{"compound": "monoclinic ScOF", "space_group": "P21/c", "method": "PBE0", "computed Eg^dir [eV]": 7.36, "D_calc [g/cm³]": 3.87, "signed distance to the hull of all other phases (positive above) [meV/atom]": -12}
{"compound": "La5GaTe4", "space_group": "I4/m", "system": "wavelength: 633, thickness: 10", "method": "PBEsol, for the best-conducting or the mean polarisation", "remark": "above a zero of ε1 at 0.67 eV that is too damped to count", "lowest plasmon energy for the most conductive or the average polarisation [eV]": 10.44}
{"compound": "Ti3CN2", "space_group": "P-3m1", "method": "r²SCAN", "volume [Å^3/atom]": 9.7}
{"compound": "delta-titanium nitride", "method": "r²SCAN", "width of the transparency window above the lowest plasmon [eV]": 0.00, "width of the photon-energy range with indefinite permittivity [eV]": 0.00, "chroma √(a*² + b*²)": 54, "color coordinate L*": 87, "a* (CIE 1976 L*a*b*)": -3, "b* color value (+ yellow, − blue)": 54}
{"compound": "BeSnAsP", "space_group": "Cc", "method": "r²SCAN", "shear elastic modulus [GPa]": 51, "Young's modulus E [GPa]": 124}
{"compound": "ZrTiCo", "space_group": "Pnma", "system": "(101) surface, no spin", "method": "r²SCAN", "WF [eV]": 3.56}
{"compound": "Ni2Ga2Si", "space_group": "P-3m1, #164", "method": "r²SCAN", "D_calc [g/cm³]": 7.27, "signed distance to the hull of all other phases (positive above) [meV/atom]": 22, "cohesive energy per atom [eV atom⁻¹]": 4.33, "N(EF) [per eV per atom]": 0.24}
{"compound": "half-Heusler titanium nickel tin", "method": "r2SCAN+rVV10", "ΔEf [eV atom⁻¹]": -0.59}
{"compound": "Mn3Au11", "space_group": "C2/m, #12", "system": "(10-1) face", "method": "r²SCAN", "surface formation energy [J/m^2]": 1.20}
{"compound": "w-aluminum nitride", "method": "r²SCAN", "net magnetization [μ_B/atom]": 0.00}
{"compound": "hafnium carbodiimide", "space_group": "Pbcn, #60", "method": "r2SCAN, under hydrostatic pressure", "bulk modulus B under hydrostatic conditions [GPa]": 18}
{"compound": "ScHf2N3", "space_group": "P-3m1", "method": "r2SCAN+rVV10, from the optical spectrum", "free-carrier plasma energy [eV]": 7.13}
{"compound": "Pd7Sb", "space_group": "Fm-3m, #225", "method": "r²SCAN", "shear elastic modulus [GPa]": 33, "Young's modulus E [GPa]": 94}
{"compound": "La2PSe", "space_group": "R-3m, #166", "method": "r²SCAN", "ΔEf [eV atom⁻¹]": -2.12}
{"compound": "ScTi2O5", "space_group": "Cmcm, #63", "method": "r²SCAN", "K0 [GPa]": 179}
{"compound": "Ti3GeO8", "space_group": "P-43m, #215", "method": "r²SCAN", "D_calc [g/cm³]": 5.13, "signed distance to the hull of all other phases (positive above) [meV/atom]": 139, "cohesive energy per atom [eV atom⁻¹]": 6.20}
{"compound": "HfPd6Sn", "space_group": "Fm-3m, #225", "method": "r²SCAN", "net magnetization [μ_B/atom]": 0.00}
{"compound": "LiBa5Nb4O15", "space_group": "R-3m, #166", "method": "r2SCAN, for the best-conducting or the mean polarisation", "lowest plasmon energy for the most conductive or the average polarisation [eV]": 0.74}
{"compound": "zincblende beryllium polonide", "system": "temperature: 300", "method": "HSE", "c-axis lattice thermal conductivity at 300 K from the Boltzmann transport equation with HSE06 [W/(m K)]": 57.24}
{"compound": "orthorhombic NiGe", "space_group": "Pnma", "method": "r2SCAN, harmonic", "maximum phonon frequency (r2SCAN) [cm⁻¹]": 283, "min. cell-doubling phonon freq. (r2SCAN, imaginary as negative) [cm⁻¹]": 75, "upper-to-lower edge frequency ratio of the lowest phonon band gap (r2SCAN, 1 if no gap)": 1, "r2SCAN rms vibrational amplitude of Ge per Cartesian direction at 0 K [Å]": 0.039, "germanium phonon band centre ωav (r2SCAN) [cm⁻¹]": 179, "r²SCAN average force constant of germanium [N/m]": 153}
{"compound": "In2V2O7", "space_group": "C2/m, #12", "system": "gap: HSE06, wavelength: 589, thickness: 500", "method": "r2SCAN+U with independent particles and HSE06's gap", "polarization anisotropy of the absorption onset [eV]": 0.12, "absorption coefficient at 589 nm [per μm]": 0.00, "maximum theoretical power conversion efficiency (PCE) of a solar absorber layer 500 nm thick [%]": 11.7, "electronic contribution to the relative permittivity at the independent-particle level": 5.18}
{"compound": "ZrMo7", "space_group": "Im-3m, #229", "system": "(321) face", "method": "r²SCAN", "surface formation energy [J/m^2]": 2.96}
{"compound": "lithium diselenide", "space_group": "P6_3/mmc, #194", "system": "(10-12) face", "method": "r²SCAN", "surface formation energy [J/m^2]": 0.35}
{"compound": "CaMg2Sb2", "space_group": "P-3m1, #164", "method": "HSE", "net magnetization [μ_B/atom]": 0.00}
{"compound": "NiRu3", "space_group": "P6_3/mmc, #194", "method": "r²SCAN", "volume [Å^3/atom]": 12.8}
{"compound": "LaNi2In2", "space_group": "P4/nmm, #129", "system": "(103) face, spin-restricted", "method": "r²SCAN", "WF [eV]": 3.79}
{"compound": "MgCd3S4", "space_group": "P-43m, #215", "method": "MPB, on r2SCAN+rVV10 with the gap of HSE06", "minimum center-to-center spacing of two waveguides at a wavelength of 1550 nm [nm]": 2024}
{"compound": "CeHf7O16", "space_group": "P1", "method": "r²SCAN", "net magnetization [μ_B/atom]": 0.00}
{"compound": "Tm4S3", "space_group": "R-3m", "method": "r2SCAN+D4", "ωp,mid/ωp,max (principal values)": 1, "solar absorptance of a flat surface [%]": 34, "polarised reflectance contrast ΔR at 1064 nm [points]": 11}
{"compound": "Zr2Fe2Ni5", "space_group": "C2/m, #12", "system": "double counting: fixed, bands: r2scan, kelvin: 600", "method": "r2SCAN+DMFT at 600 K with a fixed double counting", "resistivity change with the assumed scattering rate scaled by 0.1 [%]": 15, "paramagnetic DMFT electronic thermal conductivity at 600 K [W/(m K)]": 14.4}
{"compound": "tetragonal barium tungstate", "method": "r2SCAN0", "remark": "without LO-TO splitting", "highest optical phonon frequency at Γ [cm⁻¹]": 979, "experiment": "highest zone-centre phonon = 924 cm⁻¹ (scheelite, tetragonal, powder, Raman)"}
{"compound": "Ba4BiInO8", "space_group": "C2/m, #12", "method": "HSE", "volume [Å^3/atom]": 17.2}